Formula & Symmetry & Case & Functional & B_0 [GPa] & observed \\
\hline
YbBi2O4I & P4/mmm & - & r²SCAN & 48 & - \\
Ni2CoCuIn2 & P3m1, No. 156 & - & MACE-MPA-0 (machine-learned potential) & 133 & - \\
Sc3HfAg4 & P4/mmm, No. 123 & - & MACE-MPA-0 (machine-learned potential) & 80 & - \\
PtPd3Co4 & I4/mmm & - & EAM (force field) & 204 & - \\
ordered Zn0.2Hg0.8S0.8Se0.2 & P1, No. 1 & - & PET-OMat-S (machine-learned potential) & 50 & - \\
LiSr2AgP2 & P-6m2 & - & AM05 & 54 & - \\
Cu7Pd2 & P-31m, No. 162 & - & PET-OMat-S (machine-learned potential) & 149 & - \\
BaAlO3 & Pm-3m, No. 221 & - & DFT-LDA & 164 & - \\
rock salt SnSe & Fm-3m, No. 225 & initial space group Pmmn & r²SCAN+rVV10 & 57 & SnSe (alpha-SnSe, GeS type, orthorhombic Pnma): bulk modulus 31.1 GPa (synchrotron powder XRD in DAC) \\
CaLaFe4Ge4 & P4/mmm, No. 123 & - & GGA-PBEsol & 113 & - \\
Al7AsSb6 & I-4m2, No. 119 & - & HSE & 58 & - \\
rock salt CuO & - & - & SevenNet-l3i5 (machine-learned potential) & 172 & - \\
RbMgAgTe2 & I-4m2 & - & PBEsol+D3(BJ) & 30 & - \\
NbTa2W8 & C2/m, No. 12 & - & r²SCAN & 284 & - \\
K2PdF3Cl & Amm2, No. 38 & - & r²SCAN & 24 & - \\
Co3Au7 & C2/m, No. 12 & - & EAM (force field) & 179 & - \\